Simulation summary

* SnSSe in C2/m, +1% uniaxial strain along [010]: PBE+D3(BJ) longest distance from Se to its first shell of neighbours 2.710 Å, mean transverse strain -0.310 %
* intermetallic Mn2Fe3Co3 in Pmm2: MACE-MPA-0 (machine-learned potential) bulk modulus 135 GPa
* alpha-cristobalite silicon dioxide, -0.5% axial strain in the [001] direction: Vashishta (force field) (remark: without LO-TO splitting) highest zone-center phonon 593 cm⁻¹; vs experiment: unstrained SiO2 (P41212): highest zone-centre phonon 1196 cm⁻¹ (powder, infrared spectroscopy)
* strontium titanium tin oxide Sr2TiSnO6 in Fm-3m: PBEsol lowest optical phonon at the zone centre (negative if imaginary) -138.1 cm⁻¹
* lead zinc telluride PbZnTe2 in R-3m: PBE (remark: without LO-TO splitting) highest zone-center phonon 141 cm⁻¹
* MnFe2Co2Ni7 in Amm2: SevenNet-0 (machine-learned potential) bulk modulus 150 GPa
* monoclinic HfO2 in P21/c: PBEsol hole mass (harmonic mean over directions) 2.398 m_e
* CrF2 in P21/c, +0.75% uniaxial strain along [100]: r2SCAN volume 13.0 Å³ per atom; vs experiment: unstrained CrF2 (P21/c): volume 12.96 Å³/atom (diffraction)